Calculated properties

Formula	Symmetry	Method	Remark	Volume [Å³/atom]	experiment
V₈O	P4₂/mnm, tetragonal	r2SCAN	-	12.4	-
CZGeSe (Cu₂ZnGeSe₄)	Fmm2, orthorhombic	AM05	-	21.6	Cu2ZnGeSe4 (I-42m): volume 21.73 Å³/atom (diffraction)
NiAlMo₈W₂	P-1, triclinic	SevenNet-l3i5 (machine-learned potential)	-	15.6	-
CoIr₂	C2/m, monoclinic	PBEsol	-	12.9	-
SrCaSe3S	Aem2	PBEsol	-	24.3	-
BaSr2Zn4	Immm	PET-OMat-S (machine-learned potential)	-	30.9	-
Al₅Ir₆Zr	Cmmm, orthorhombic	PBEsol	-	14.2	-
RuPd2Ni3GeSi2	Amm2	PET-OMat-S (machine-learned potential)	-	12.9	-
BaMg6Zn4	P-6m2	HSE06	-	22.5	-
LuY₃Ca₂O₈	Cm, monoclinic	MACE-MPA-0 (machine-learned potential)	-	14.2	-
Zn₅MgSSe₅	Pm, monoclinic	r2SCAN	-	22.7	-
AlNaSe₂	I-42d, tetragonal	MACE-MPA-0+D3(BJ) (machine-learned potential)	-	24.8	AlNaSe2 (C2/c): volume 24.88 Å³/atom (diffraction)
HfTl₂Se₃	P2₁/m, monoclinic	PET-MAD-S 1.6 (machine-learned potential)	-	28.6	volume 27.78 Å³/atom (296 K, diffraction)
MgSc2Pt2	P4/mbm	LDA	-	18.1	-
Rh3Ni	I4/mmm	r2SCAN	doubtful	13.1	-
α-MgCl2	R-3m	PBEsol+D3	-	21.3	volume 21.88 Å³/atom (diffraction)
LaLuO2Bi2S4	Imma	SevenNet-0+D3(BJ) (machine-learned potential)	-	21.5	-
FeCoPtNi	I-4m2	r2SCAN	-	12.3	-
PdNbSi	P-62m, hexagonal	PET-OMat-S (machine-learned potential)	-	15.4	-
AuCuCs₂Cl₂Br₄	I4/mmm, tetragonal	r2SCAN	-	31.6	-
GaAgMg₂S₄	I-42m, tetragonal	SevenNet-l3i5 (machine-learned potential)	-	22.6	-
Al₅Pt₄Rh	P4/m, tetragonal	r2SCAN	-	14.2	-
AgYS₂	P-42₁m, tetragonal	r²SCAN+SOC	-	21.9	-
MnPt2Sn4	R-3m	r2SCAN	-	21.6	-
Ga₃RhSc₂	P6₃/mmc, hexagonal	r2SCAN	-	16.6	-
AgScTe₂	P-3m1, trigonal	r2SCAN	-	26.5	-
YLiI₂Br₂	P2/m, monoclinic	rev-vdW-DF2	-	33.0	-
In6P2As3Sb	Pmm2	r2SCAN	-	28.6	-
CaMgTe2Mo2O12	P-4	r²SCAN+rVV10	-	13.5	-
Au₄RhY₅	P4/mmm, tetragonal	PET-OMAD-S (machine-learned potential)	-	21.7	-
AuRu₂Sc₃	P4/mmm, tetragonal	r2SCAN	-	17.3	-
ZrTa2MoS8	Pmm2	HSE06+D3(BJ)	-	18.6	-